Computed values

Within DFT (PBEsol), monoclinic indium gallium arsenide (InGa3As4) (Cc, No. 9) is found to have a relative energy vs. the Cm ordering with 42% heteroatomic pairs of -2.375 meV atom⁻¹. wurtzite MgO (P63mc) was studied in WC, where its effective mass of electrons equals 0.34 m_0. InCuNiSn (F-43m) (on the lattice of AuCuNiSn) was studied in r2SCAN+rVV10, where its density of states N(E) averaged over approximately E_F ± 0.2 eV equals 0.452 states/eV per atom, its average electron speed at the Fermi level equals 7.363 10⁵ m/s and its maximum local spin moment equals 0.000 μB. Within PBE+D3(BJ), hexagonal AlBNP (P-6m2, No. 187) (-4.5% uniaxial strain along [11-20]) is found to have an a of 3.162 Å, a unit-cell parameter c of 6.483 Å, a density of 2.530 g/cc, a mean distance to the closest neighbouring atom of 1.790 Å, a shortest P–X distance (X in the first shell) of 1.787 Å and a d_max from P to its first coordination shell of 1.819 Å. tetragonal BaCaHfTiO6 (I-4, No. 82) (-4.5% biaxial strain in the (001) plane) was studied in MACE-MPA-0 (machine-learned potential), where its cell volume per atom equals 12.5 Å3/atom. Within rev-vdW-DF2, orthorhombic indium chloride (InCl) (Cmcm, No. 63) is found to have an a of 4.298 Å, a b lattice parameter of 12.23 Å, a unit-cell parameter c of 4.490 Å, a density of 4.228 g/cc and a mean distance to the closest neighbouring atom of 2.877 Å. In experiments on it, the density is 4.07 g/cm³ (α (red, orthorhombic)). Within SCAN, trigonal Hg2PCl (P3m1, No. 156) is found to have a calculated energy gap of 0.00 eV. Within PET-OMat-S (machine-learned potential), trigonal Cd4Hg2SSe5 (P3m1, No. 156) is found to have a cell volume per atom of 29.6 Å3/atom. Within vdW-DF-C09, CaCdZn2O4 (Amm2) (+1.5% biaxial strain in the (010) plane) is found to have a calculated energy gap of 0.77 eV. Within DFT (PBEsol), monoclinic CaCoSi2O6 (C2/c, No. 15) (-1% uniaxial strain along [010]) is found to have a maximum local spin moment of 2.603 μB, an energy relative to the unstrained structure of 0.512 meV atom⁻¹ and a uniaxial normal stress (compression negative) of -1.237 GPa. In the lab, CaCoSi2O6 (C2/c) shows an ordered moment of 3.3 μB (for Co, give or take 0.15, by neutron diffraction, on a powder). rhombohedral barium aluminum tin oxide (BaAl2SnO6) (R32, No. 155) was studied in SevenNet-l3i5 (machine-learned potential), where its formation energy equals -2.30 eV/atom. trigonal Cd2ZnS2Se (P3m1, No. 156) (+2.25% shear strain between [0001] and [1-100]) was studied in Stillinger-Weber (force field), where its energy relative to the unstrained structure equals 1.334 meV atom⁻¹ and its τ equals 0.791 GPa. Within DFT (PBE), hexagonal TaW4CN4 (P-6m2, No. 187) (+2% biaxial strain in the (0001) plane) is found to have an a of 2.963 Å, a unit-cell parameter c of 14.21 Å, a density of 15.13 g/cc, a mean distance to the closest neighbouring atom of 2.215 Å, a shortest Ta–X distance (X in the first shell) of 2.241 Å and a d_max from Ta to its first coordination shell of 2.241 Å. tetragonal CSiO4 (I41md, No. 109) (-2.4% uniaxial strain along [110]) was studied in PET-OMat-S (machine-learned potential), where its cell volume per atom equals 9.7 Å3/atom. CdZnSSe (P3m1) (-1% biaxial strain in the (0001) plane) was studied in HSE06@PBE, where its calculated energy gap equals 1.34 eV. In the lab, Cd0.5Zn0.5S0.5Se0.5 (wurtzite, P63mc) shows a band gap of 2.43 eV (film, 300 K, optical transmission). Within DFT (PBEsol), Mg2AgCd (Fm-3m) is found to have a B_0 of 63 GPa. Within HSE06@PBE, orthorhombic Ga4P3As (Amm2, No. 38) (+1.5% uniaxial strain along [100]) is found to have a calculated energy gap of 2.01 eV. In experiments on GaP0.75As0.25 (alloy, F-43m), the band gap is 2.12 eV (300 K, indirect, single-crystal epitaxial film, optical measurement). hexagonal BN (P63/mmc, No. 194) (+3.6% biaxial strain in the (0001) plane) was studied in rVV10 (remark: doubtful), where its orientationally averaged effective hole mass (harmonic average) equals 1.227 m_0. Within GFN1-xTB (tight binding), ZrMoS4 (P-6m2) (remark: doubtful: it relaxed to a cell whose proportions differ from the given one's by over 8%; without LO-TO splitting) is found to have a top zone-centre optical mode of 366 cm-1. Within PW91, an ultrathin sheet of silver bismuth chloride (AgBiCl4) (on the lattice of NaBiCl4) is found to have a calculated energy gap of 1.70 eV. Within CHGNet 0.3.0 (machine-learned potential), cubic Co3O4 (+4.5% biaxial strain in the (001) plane) is found to have an energy relative to the unstrained structure of 11.01 meV atom⁻¹ and a mean in-plane normal stress in the tension-positive convention of 3.697 GPa. Ge2SiC (R3m) was studied in DFT (PBEsol), where its cell volume per atom equals 15.6 Å3/atom. Within DFT (PBE), cubic perovskite SrHfO3 (at 9 GPa) (remark: doubtful) is found to have an orientationally averaged effective hole mass (harmonic average) of 1.206 m_0. Within GFN1-xTB (tight binding), trigonal indium gallium aluminum arsenide (InGaAlAs3) (P3m1, No. 156) is found to have a stiffness matrix element C44 of 12.63 GPa, a VRH Poisson's ratio of 0.367, a Vickers hardness H_V from an empirical formula of 2.659 GPa, an aggregate compressional wave velocity V_P of 4.071 km s⁻¹, a polycrystalline transverse sound velocity of 1.865 km s⁻¹ and a Θ_D (elastic) of 217.4 K. CdPbS2 (Pmmn) was studied in vdW-DF-cx, where its calculated energy gap equals 0.62 eV. trigonal hafnium titanium nitride (HfTi2N3) (P-3m1, No. 164) (-1.5% uniaxial strain along [0001], other dimensions held) was studied in PET-OMat-S (machine-learned potential), where its energy relative to the unstrained structure equals 3.104 meV atom⁻¹ and its uniaxial normal stress (compression negative) equals -6.519 GPa. Within MACE-MPA-0 (machine-learned potential), trigonal hafnium niobium oxide (Hf2NbO6) (P-3m1, No. 164) is found to have a cell volume per atom of 10.8 Å3/atom. Within DFT (PBEsol), PtIrGeSi (Pmn21) is found to have a cell volume per atom of 15.1 Å3/atom. Within vdW-DF-cx, tetragonal V-Mn-Ru compound V2MnRu (P4/mmm, No. 123) is found to have a cell volume per atom of 12.4 Å3/atom. Within DFT (PBEsol), Sc3C2F (P-3m1) (P-3m1 order with 17% unlike pairs) is found to have a cell volume per atom of 13.0 Å3/atom. tetragonal Sc2O2Te (I4/mmm, No. 139) was studied in PW91 (remark: doubtful: the gap is so narrow that the bands may be crossed or inverted), where its calculated min. direct gap equals 1.779 eV. Within PW91, trigonal Co-Fe compound CoFe (P-3m1, No. 164) (remark: doubtful) is found to have a density of states N(E) averaged over approximately E_F ± 0.4 eV of 1.395 states/eV per atom and a maximum local spin moment of 1.328 μB. Experimentally, CoFe (CuZn type, Pm-3m) has an ordered moment of 3 μB (for Fe, ordered state).